With r²SCAN, we obtain for MgPd2Ga in P4/mmm a cell length a of 4.247 angstrom, a cell parameter along the c axis of 3.307 angstrom, a mass density of 8.542 g/cm^3 and a mean nearest-neighbour distance of 2.691 angstrom. With GGA-PBEsol, we obtain for rock-salt BaTe in Fm-3m (at 1 GPa) a cell length a of 6.886 angstrom, a mass density of 5.389 g/cm^3, a mean nearest-neighbour distance of 3.443 angstrom, a shortest Ba–neighbor distance in the first coordination shell of 3.443 angstrom, a distance from barium to the furthest atom in its first coordination sphere of 3.443 angstrom and a (V − V0)/V0 of -2.879 %. When BaTe (Fm-3m) at ambient pressure is measured, a = 6.99 Å (powder, X-ray diffraction) and the density is 5.13 g/cm³ (298 K). With HSE, we obtain for SrAg2SeTe in P3m1, #156 a cell length a of 4.587 angstrom, a cell parameter along the c axis of 7.490 angstrom, a mass density of 6.205 g/cm^3 and a mean nearest-neighbour distance of 2.875 angstrom. Calculations on MgIr3 in Imm2 with r²SCAN yield a cell length a of 2.749 angstrom, a b-axis lattice constant of 8.801 angstrom, a cell parameter along the c axis of 4.757 angstrom, a mass density of 17.34 g/cm^3, a mean nearest-neighbour distance of 2.661 angstrom and a shortest Mg–neighbor distance in the first coordination shell of 2.653 angstrom. Calculations on Hf2Ti2O in P4/mmm (-1% uniaxial strain along [110]) with r²SCAN yield a cell length a of 4.237 angstrom, a cell parameter along the c axis of 4.457 angstrom, a mass density of 9.731 g/cm^3, a mean nearest-neighbour distance of 2.313 angstrom, a shortest Ti–neighbor distance in the first coordination shell of 2.118 angstrom and a distance from titanium to the furthest atom in its first coordination sphere of 2.118 angstrom. With r²SCAN, we obtain for Ca2CdO3 in Immm, #71 a cell length a of 3.244 angstrom, a b-axis lattice constant of 4.079 angstrom, a cell parameter along the c axis of 12.99 angstrom, a mass density of 4.647 g/cm^3, a mean nearest-neighbour distance of 2.161 angstrom and an avg. distance from Cd to its 4 NNs of 2.134 angstrom. Calculations on MnRh2Al3 in P4/mmm, #123 (-1.5% biaxial strain in the (001) plane) with r²SCAN yield a cell length a of 2.880 angstrom, a cell parameter along the c axis of 9.533 angstrom, a mass density of 7.175 g/cm^3, a mean nearest-neighbour distance of 2.572 angstrom, a shortest Mn–neighbor distance in the first coordination shell of 2.626 angstrom and a distance from manganese to the furthest atom in its first coordination sphere of 2.626 angstrom. Calculations on C2INO in P-1, #2 (at 4 GPa) with HSE06+D3 yield a cell length a of 3.811 angstrom, a b-axis lattice constant of 6.839 angstrom, a cell parameter along the c axis of 7.217 angstrom, a mass density of 3.560 g/cm^3, a mean nearest-neighbour distance of 1.356 angstrom and a shortest C–neighbor distance in the first coordination shell of 1.153 angstrom.